Simulation summary

Task: estimate the DFT (r2SCAN) result for TiCuSiP (space group P4/nmm).
Answer: volume 13.6 Å³/atom

Q: What does DFT-PBEsol give for Nb2PbO6 (space group C2/c)?
A: The volume is 13.0 Å³/atom.
As measured, Nb2PbO6 (R3m) has a volume of 13.62 Å³/atom (diffraction).

Q: What does rigid-ion Morse (force field) give for cubic Mg6GeO8 (space group Fm-3m) (-0.8% (001) biaxial strain)?
A: The volume is 10.1 Å³/atom.

Task: estimate the DFT (r2SCAN) result for monoclinic ZnCdMg2Te4 (space group Cm).
Answer: volume 32.7 Å³/atom

Q: What does DFT-PBEsol give for cubic Zn7CaO12 (space group Im-3) (+2% (001) biaxial strain)?
A: The volume is 10.4 Å³/atom.

Q: What does PET-OMat-S (machine-learned potential) give for Fe4Ir2GaSi (space group P-4m2)?
A: The volume is 12.7 Å³/atom.

Task: estimate the rSCAN result for CaCu2GeS4 (space group I-42m).
Answer: volume 20.4 Å³/atom

Q: What does PET-OMat-S+D3(BJ) (machine-learned potential) give for NaGaSe2 (space group Ibam)?
A: The volume is 22.2 Å³/atom.

Q: What does PET-OMAD-S (machine-learned potential) give for orthorhombic Al3N2As (space group Cmc2_1) (+1.5% (001) biaxial strain)?
A: The volume is 13.7 Å³/atom.

Q: What does PET-OMat-S+D3(BJ) (machine-learned potential) give for monoclinic C26H28N4O2 (space group P2_1/c) (at a pressure of 0.5 GPa)?
A: The volume is 8.7 Å³/atom.
In experiments on C26H28N4O2 (P21/c) at ambient pressure, the volume is 9.32 Å³/atom (243 K, diffraction).

Task: estimate the rev-vdW-DF2 result for trigonal MoNb2Se4Te2 (space group P3m1).
Answer: volume 23.8 Å³/atom

Q: What does OFR2 give for stannite Cu2ZnGeSe4 (space group I-42m) (+1% biaxial strain in the (100) plane)?
A: The volume is 21.6 Å³/atom.
In the lab, unstrained Cu2ZnGeSe4 (I-42m) shows a volume of 21.73 Å³/atom (diffraction).

Q: What does MACE-MPA-0 (machine-learned potential) give for trigonal BiInAu2Pt (space group P3m1)?
A: The volume is 25.4 Å³/atom.

Task: estimate the PET-MAD-S 1.6 (machine-learned potential) result for rhombohedral Pb3BaLiB3N6 (space group R-3m).
Answer: volume 15.3 Å³/atom

Task: estimate the ADP (force field) result for Nb (-1.6% (110) biaxial strain).
Answer: volume 17.5 Å³/atom
Experiment gives unstrained Nb (Im-3m) a volume of 17.98 Å³/atom (diffraction).

Task: estimate the DFT (r2SCAN) result for Na2O (space group R-3m).
Answer: volume 16.4 Å³/atom
Measurements on Na2O (Fm-3m) find a volume of 14.25 Å³/atom (diffraction).

Task: estimate the rVV10 result for C3H5AuFN (space group P21/m).
Answer: volume 10.6 Å³/atom

Q: What does DFT-PBEsol give for trigonal Sn4CuCoNi2 (space group P-3m1)?
A: The volume is 17.0 Å³/atom.

Task: estimate the DFT (r2SCAN) result for Hf2FeIn (space group P4/mmm).
Answer: volume 18.5 Å³/atom

Task: estimate the PET-OMat-S (machine-learned potential) result for rhombohedral AlIn3P4 (space group R-3m).
Answer: volume 19.9 Å³/atom

Task: estimate the DFT-PBEsol result for monoclinic PbSi6CGe6 (space group Cm).
Answer: volume 20.3 Å³/atom

Q: What does DFT (r2SCAN) give for tetragonal Ti2La2O5Se2 (space group I4/mmm)?
A: The volume is 17.1 Å³/atom.

Task: estimate the PET-OMat-S (machine-learned potential) result for rhombohedral Pd3NiCo4 (space group R-3m).
Answer: volume 12.7 Å³/atom

Q: What does DFT-PBEsol give for trigonal Mo3V2Nb4 (space group P-3m1) (-2% (0001) biaxial strain)?
A: The volume is 15.5 Å³/atom.

Q: What does MACE-MPA-0 (machine-learned potential) give for monoclinic Mg3BaGe8O20 (space group Pm)?
A: The volume is 11.1 Å³/atom.

Q: What does rigid-ion Morse (force field) give for orthorhombic Ti2CaBaO6 (space group Amm2) (-1.5% (010) biaxial strain) (remark: doubtful)?
A: The volume is 11.9 Å³/atom.

Q: What does PET-OMat-S (machine-learned potential) give for tetragonal Co5ZrHf4 (space group P4/mmm)?
A: The volume is 15.8 Å³/atom.

Task: estimate the DFT (r2SCAN) result for triclinic Cd2AuAg3O8 (space group P-1) (-3.6% (010) biaxial strain).
Answer: volume 12.1 Å³/atom

Task: estimate the SevenNet-l3i5 (machine-learned potential) result for orthorhombic Ni2PtFeSi5 (space group Imm2).
Answer: volume 13.7 Å³/atom

Q: What does DFT (r2SCAN) give for monoclinic SnAlPd2 (space group P2_1/c)?
A: The volume is 17.4 Å³/atom.

Task: estimate the DFT (r2SCAN) result for tetragonal InNi2La2 (space group P4/mbm) (+3.6% (100) biaxial strain).
Answer: volume 23.2 Å³/atom

Task: estimate the hybrid DFT (HSE06) result for orthorhombic Ni3CoZr2Ge3 (space group Amm2).
Answer: volume 14.1 Å³/atom